DFT results

| Crystal | Space group | Theory | Volume [Å³ per atom] | measured |
|---|---|---|---|---|
| Gd3Mn7Bi10 | R-3m | r²SCAN+rVV10 | 26.3 | - |
| CdTlBr3 | #221 | HSEsol | 31.4 | CdTlBr3 (Pnma): volume = 29.86 Å³/atom (diffraction) |
| GaBa2AgO4 | #123 | r²SCAN+rVV10 | 16.2 | - |
| CaCd2AsP | P-3m1 | HSEsol | 22.6 | - |
| potassium formate | #63 | r²SCAN | 13.7 | - |
| AgSnTe2 | I41/amd | PBE | 28.4 | - |
| ZnIn2SnSb4 | I-42m | r²SCAN+rVV10 | 32.9 | - |
| CrCm6O12 | R-3 | r²SCAN | 14.1 | - |
| Cu2La2O5 | #141 | r²SCAN | 15.3 | Cu2La2O5 (Pbam): volume = 12.53 Å³/atom (diffraction) |
| Cr5O9Cl6 | #146 | r²SCAN+rVV10 | 19.9 | - |
| Pt2MnLu2 | #71 | r²SCAN | 19.9 | - |
| BaFe2As2 | I4/mmm | r²SCAN+rVV10 | 21.1 | volume = 20.43 Å³/atom (293 K, diffraction) |
| SrBaSbO3N | #44 | r²SCAN | 15.4 | - |
| CsCuF4 | I4/mcm | r²SCAN | 15.7 | - |
| Li3Cu2O4 | C2/m | r²SCAN | 9.6 | volume = 9.74 Å³/atom (diffraction) |
| MoIBr2 | Cmcm | r²SCAN+U+rVV10 | 32.8 | - |